DFT-r2SCAN predicts that HgP2 (P21/c) (at the lattice parameters of ZnP2) has a mean NN distance of 2.217 Å and an average distance from the Hg site to its 4 nearest neighbors of 2.526 Å.
DFT-PBE gives Cu3CoNi2P3 (Amm2) ((010)-plane biaxial strain: -1.5%) (remark: doubtful) a ⟨σ∥⟩ (tension positive) of -2.873 GPa.
SevenNet-l3i5 (machine-learned potential) predicts that MoTeBr (F-43m) has a heat of formation of -0.41 eV per atom.
DFT-r2SCAN predicts that zinc-blende GaSb (F-43m) has an electron effective mass of 0.03 m₀. In experiments on it, the electron mass is 0.042 m_e.
rSCAN predicts that CuPt (P4/mmm) (remark: doubtful: it includes the strain energy of another functional's geometry) has a heat of formation of -0.14 eV per atom.
DFT-PBE gives ScHf5 (P-62m) a heat of formation of -0.01 eV per atom.
PET-OMat-S (machine-learned potential) predicts that GdTiGe (I4/mmm) ((001)-plane biaxial strain: -1%) has an average volume per atom of 21.3 Å³/atom. In the lab, unstrained GdTiGe (I4/mmm) shows a volume of 21.17 Å³/atom (diffraction).
PET-OMat-S (machine-learned potential) gives Nb2Ti3N5 (I4/mmm) (+2% uniaxial strain along [100]) an average volume per atom of 10.3 Å³/atom.
DFT-PBEsol gives Zr2Co2BiSb (R3m) an electron effective mass of 1.68 m₀.
DFT-PBEsol predicts that ordered ZnS0.2Se0.8 (R3m) ((0001)-plane biaxial strain: +1%) has a harmonic average of the effective mass of holes over crystal directions of 0.245 m₀ and an E(ε) − E(0) of 1.336 meV/atom.
optB88-vdW gives ZrWMo2S8 (Pmm2) (-1% uniaxial strain along [100]) an average volume per atom of 19.2 Å³/atom.
DFT-PBE predicts that alpha-MoB (-2.4% biaxial strain parallel to (001), zero out-of-plane strain) (remark: doubtful: the average over energy may be far from the value at the Fermi level itself, and can even change the other way) has a DOS near EF (about ±0.2 eV) of 0.297 states/eV per atom.